| compound | space group | functional | cell volume per atom [Å³ per atom] | measured |
|---|---|---|---|---|
| AlGeAs | P3m1, #156 | r2SCAN | 23 | - |
| OsB$_2$ | Pnma, #62 | HSE06 | 9 | OsB2 (Pmmn): volume 9.14 Å³/atom (diffraction) |
| Sm$_2$Zn(SO$_4$)$_2$(TeO$_3$)$_2$ | P$\bar{1}$, #2 | r2SCAN | 14 | - |
| MgNiSc$_6$O$_{12}$ | R$\bar{3}$, #148 | r2SCAN | 11 | - |
| La2Ag2NiO4 | P4/mmm | r2SCAN | 15 | - |
| VO(AsO4) | C2 | r2SCAN | 12 | VO(AsO4) (P21/c): volume 11.92 Å³/atom (298 K, diffraction) |
| (SF$_3$)(BF$_4$) | Pnma, #62 | HSE06+D3 | 14 | volume 13.77 Å³/atom (diffraction) |
| Mg$_3$Al$_4$N$_6$ | P$\bar{3}$m1, #164 | r2SCAN | 11 | - |
| WCoB | Pnma, #62 | PBEsol | 10 | volume 10.20 Å³/atom (diffraction) |
| AgScS2 | Pnma | r2SCANh | 20 | - |
| cubic pyrochlore Sc$_2$Ge$_2$O$_7$ | - | r2SCAN | 10 | - |
| InSeBr | P2$_1$/c, #14 | HSE06+D3 | 27 | - |
| GeV$_2$O$_6$ | C2/m, #12 | r2SCAN+U | 10 | - |
| ZnGa$_4$P$_4$S | R3m, #160 | HSE06 | 20 | - |
| CsHg$_2$F$_6$ | Fm$\bar{3}$m, #225 | r2SCAN | 19 | - |
| Tb5BS4 | I4/m | r2SCAN+rVV10 | 21 | - |